First-principles data

Crystal & Space group & Theory & Remark & Result & observed \\
\hline
YCoO$_{3}$ (yttrium cobaltite) & #62 & HSE06 & - & frequency of the highest optical mode at Γ calculated with the HSE06 hybrid functional, neglecting LO–TO splitting 704 cm-1; HSE06 integrated intensity of the strongest infrared band 650 km/mol per formula unit; HSE06 total integrated infrared absorption intensity per unit volume 80.41 km/mol per Å³; fraction of the total IR intensity in the strongest line (HSE06) 16 % & - \\
GdInO$_{3}$ (gadolinium indate) & #185 & HSE06 & - & frequency of the highest optical mode at Γ calculated with the HSE06 hybrid functional, neglecting LO–TO splitting 642 cm-1; dS/dΩ of the strongest Raman line with ω > 50 cm⁻¹ (HSE06) 89.8 10⁻⁹ per cm and steradian; HSE06 Raman efficiency summed over all non-longitudinal modes above 50 cm⁻¹ 296.9 10⁻⁹ per cm and steradian; strongest-peak-to-total Raman area ratio A$_{peak}$/A$_{total}$ (HSE06) 30 %; wavenumber of the most intense Raman band calculated with HSE06 606 cm-1 & highest zone-centre phonon 607 cm⁻¹ (powder, Raman scattering) \\
LaBiO3 & R3c & HSE06 & - & frequency of the highest optical mode at Γ calculated with the HSE06 hybrid functional, neglecting LO–TO splitting 584 cm-1; HSE06 integrated intensity of the strongest infrared band 1336 km/mol per formula unit; HSE06 total integrated infrared absorption intensity per unit volume 52.56 km/mol per Å³; fraction of the total IR intensity in the strongest line (HSE06) 28 %; position of the strongest IR peak (HSE06) 298 cm-1 & - \\
Ag$_{3}$AsS$_{3}$ (silver thioarsenite) & #15 & HSE06 & - & frequency of the highest optical mode at Γ calculated with the HSE06 hybrid functional, neglecting LO–TO splitting 388 cm-1; HSE06 differential Raman cross section per unit volume of the most intense peak between 150 and 450 cm⁻¹ 1394.4 10⁻⁹ per cm and steradian; HSE06-calculated total Raman efficiency S$_{tot}$ in the 150–450 cm⁻¹ window without LO lines 2958.7 10⁻⁹ per cm and steradian; area of the most intense Raman band in the 150–450 cm⁻¹ range as a percentage of the full-spectrum area (HSE06) 37 %; position of the strongest Raman peak between 150 and 450 cm⁻¹ (HSE06) 387 cm-1 & Ag3AsS3 (R3c): highest zone-centre phonon 364 cm⁻¹ (powder, 77 K, infrared absorption) \\
wurtzite BeO & P63mc & HSE06 & - & frequency of the highest optical mode at Γ calculated with the HSE06 hybrid functional, neglecting LO–TO splitting 898 cm-1; HSE06 integrated intensity of the strongest infrared band 1106 km/mol per formula unit; HSE06 total integrated infrared absorption intensity per unit volume 124.57 km/mol per Å³; fraction of the total IR intensity in the strongest line (HSE06) 65 %; position of the strongest IR peak (HSE06) 742 cm-1 & highest zone-centre phonon 1097 cm⁻¹ (bromellite, Raman) \\
VCrMgO$_{4}$ & #74 & HSE06 & - & frequency of the highest optical mode at Γ calculated with the HSE06 hybrid functional, neglecting LO–TO splitting 688 cm-1 & - \\
InSb$_{3}$Se$_{6}$ & #160 & HSE06+D3 & - & frequency of the highest optical mode at Γ calculated with the HSE06 hybrid functional, neglecting LO–TO splitting 223 cm-1; fraction of the total IR intensity in the strongest line (HSE06) 66 %; HSE06 integrated intensity of the strongest infrared band 4860 km/mol per formula unit; HSE06 total integrated infrared absorption intensity per unit volume 28.99 km/mol per Å³; position of the strongest IR peak (HSE06) 77 cm-1 & - \\
Cr$_{2}$Mg$_{3}$Si$_{3}$O$_{12}$ & #230 & HSE06 & - & frequency of the highest optical mode at Γ calculated with the HSE06 hybrid functional, neglecting LO–TO splitting 1055 cm-1; HSE06 integrated intensity of the strongest infrared band 4376 km/mol per formula unit; HSE06 total integrated infrared absorption intensity per unit volume 81.60 km/mol per Å³; fraction of the total IR intensity in the strongest line (HSE06) 27 %; position of the strongest IR peak (HSE06) 847 cm-1 & - \\
CrMnLaSr$_{3}$O$_{8}$ & #38 & HSE06 & - & frequency of the highest optical mode at Γ calculated with the HSE06 hybrid functional, neglecting LO–TO splitting 806 cm-1; HSE06 integrated intensity of the strongest infrared band 2898 km/mol per formula unit; HSE06 total integrated infrared absorption intensity per unit volume 76.93 km/mol per Å³; fraction of the total IR intensity in the strongest line (HSE06) 21 %; position of the strongest IR peak (HSE06) 370 cm-1 & - \\
In2TiF6 & P-3m1 & HSE06+D3 & - & frequency of the highest optical mode at Γ calculated with the HSE06 hybrid functional, neglecting LO–TO splitting 596 cm-1 & - \\
GdCaO$_{2}$ & #166 & HSE06 & - & frequency of the highest optical mode at Γ calculated with the HSE06 hybrid functional, neglecting LO–TO splitting 423 cm-1 & - \\
ScAgRb$_{2}$Cl$_{6}$ & #225 & HSE06 & - & frequency of the highest optical mode at Γ calculated with the HSE06 hybrid functional, neglecting LO–TO splitting 302 cm-1 & - \\
FeTi2O5 & Cmcm & HSE06 & - & frequency of the highest optical mode at Γ calculated with the HSE06 hybrid functional, neglecting LO–TO splitting 778 cm-1; dS/dΩ of the strongest Raman line with ω > 50 cm⁻¹ (HSE06) 1919.6 10⁻⁹ per cm and steradian; HSE06 Raman efficiency summed over all non-longitudinal modes above 50 cm⁻¹ 4954.0 10⁻⁹ per cm and steradian; strongest-peak-to-total Raman area ratio A$_{peak}$/A$_{total}$ (HSE06) 39 %; wavenumber of the most intense Raman band calculated with HSE06 778 cm-1 & - \\
cotunnite-type strontium hydride & #62 & HSE06 & - & frequency of the highest optical mode at Γ calculated with the HSE06 hybrid functional, neglecting LO–TO splitting 1071 cm-1; dS/dΩ of the strongest Raman line with ω > 50 cm⁻¹ (HSE06) 100.9 10⁻⁹ per cm and steradian; HSE06 Raman efficiency summed over all non-longitudinal modes above 50 cm⁻¹ 270.1 10⁻⁹ per cm and steradian; strongest-peak-to-total Raman area ratio A$_{peak}$/A$_{total}$ (HSE06) 37 %; wavenumber of the most intense Raman band calculated with HSE06 681 cm-1 & - \\
Ag2ZnMnO4 & P2/m & HSE06 & - & frequency of the highest optical mode at Γ calculated with the HSE06 hybrid functional, neglecting LO–TO splitting 668 cm-1; HSE06 integrated intensity of the strongest infrared band 1538 km/mol per formula unit; HSE06 total integrated infrared absorption intensity per unit volume 57.07 km/mol per Å³; fraction of the total IR intensity in the strongest line (HSE06) 28 %; position of the strongest IR peak (HSE06) 379 cm-1 & - \\
Bi2NiO6 & P42/mnm & HSE06 & - & frequency of the highest optical mode at Γ calculated with the HSE06 hybrid functional, neglecting LO–TO splitting 702 cm-1; HSE06 integrated intensity of the strongest infrared band 1992 km/mol per formula unit; HSE06 total integrated infrared absorption intensity per unit volume 58.53 km/mol per Å³; fraction of the total IR intensity in the strongest line (HSE06) 30 % & - \\
BiScO$_{3}$ (bismuth scandate) & #161 & HSE06 & - & frequency of the highest optical mode at Γ calculated with the HSE06 hybrid functional, neglecting LO–TO splitting 680 cm-1; HSE06 integrated intensity of the strongest infrared band 1341 km/mol per formula unit; HSE06 total integrated infrared absorption intensity per unit volume 79.52 km/mol per Å³; fraction of the total IR intensity in the strongest line (HSE06) 24 % & - \\
wurtz-stannite CdAg$_{2}$SiS$_{4}$ & - & HSE06 & - & frequency of the highest optical mode at Γ calculated with the HSE06 hybrid functional, neglecting LO–TO splitting 528 cm-1; HSE06 differential Raman cross section per unit volume of the most intense peak between 150 and 450 cm⁻¹ 272.8 10⁻⁹ per cm and steradian; HSE06-calculated total Raman efficiency S$_{tot}$ in the 150–450 cm⁻¹ window without LO lines 1102.8 10⁻⁹ per cm and steradian; area of the most intense Raman band in the 150–450 cm⁻¹ range as a percentage of the full-spectrum area (HSE06) 20 %; position of the strongest Raman peak between 150 and 450 cm⁻¹ (HSE06) 397 cm-1 & - \\
TiHf$_{3}$O$_{8}$ & #121 & HSE06 & - & frequency of the highest optical mode at Γ calculated with the HSE06 hybrid functional, neglecting LO–TO splitting 768 cm-1; dS/dΩ of the strongest Raman line with ω > 50 cm⁻¹ (HSE06) 192.0 10⁻⁹ per cm and steradian; HSE06 Raman efficiency summed over all non-longitudinal modes above 50 cm⁻¹ 778.3 10⁻⁹ per cm and steradian; strongest-peak-to-total Raman area ratio A$_{peak}$/A$_{total}$ (HSE06) 25 % & - \\
Cu2ZnIn2Se5 & Cm & HSE06 & - & frequency of the highest optical mode at Γ calculated with the HSE06 hybrid functional, neglecting LO–TO splitting 235 cm-1; HSE06 integrated intensity of the strongest infrared band 214 km/mol per formula unit; HSE06 total integrated infrared absorption intensity per unit volume 6.09 km/mol per Å³; fraction of the total IR intensity in the strongest line (HSE06) 14 %; position of the strongest IR peak (HSE06) 218 cm-1 & - \\
SiTe (silicon monotelluride) & #36 & HSE06+D3 & relaxed again to a b axis 6% shorter than its try's & frequency of the highest optical mode at Γ calculated with the HSE06 hybrid functional, neglecting LO–TO splitting 548 cm-1; fraction of the total IR intensity in the strongest line (HSE06) 73 %; HSE06 integrated intensity of the strongest infrared band 182 km/mol per formula unit; HSE06 total integrated infrared absorption intensity per unit volume 4.70 km/mol per Å³; position of the strongest IR peak (HSE06) 323 cm-1 & - \\
GaInCu$_{2}$Te$_{4}$ & #82 & HSE06 & - & frequency of the highest optical mode at Γ calculated with the HSE06 hybrid functional, neglecting LO–TO splitting 200 cm-1; HSE06 integrated intensity of the strongest infrared band 295 km/mol per formula unit; HSE06 total integrated infrared absorption intensity per unit volume 3.74 km/mol per Å³; fraction of the total IR intensity in the strongest line (HSE06) 34 %; position of the strongest IR peak (HSE06) 200 cm-1 & - \\
TmN (thulium nitride) & #225 & HSE06 & - & frequency of the highest optical mode at Γ calculated with the HSE06 hybrid functional, neglecting LO–TO splitting 202 cm-1; HSE06 integrated intensity of the strongest infrared band 3875 km/mol per formula unit; HSE06 total integrated infrared absorption intensity per unit volume 141.77 km/mol per Å³; fraction of the total IR intensity in the strongest line (HSE06) 100 %; position of the strongest IR peak (HSE06) 202 cm-1 & - \\
α-Cu3V2O8 & P-1 & HSE06 & relaxed again to a b axis 7% longer than its try's & frequency of the highest optical mode at Γ calculated with the HSE06 hybrid functional, neglecting LO–TO splitting 941 cm-1; dS/dΩ of the strongest Raman line with ω > 50 cm⁻¹ (HSE06) 339.0 10⁻⁹ per cm and steradian; HSE06 Raman efficiency summed over all non-longitudinal modes above 50 cm⁻¹ 887.0 10⁻⁹ per cm and steradian; strongest-peak-to-total Raman area ratio A$_{peak}$/A$_{total}$ (HSE06) 38 %; wavenumber of the most intense Raman band calculated with HSE06 941 cm-1 & - \\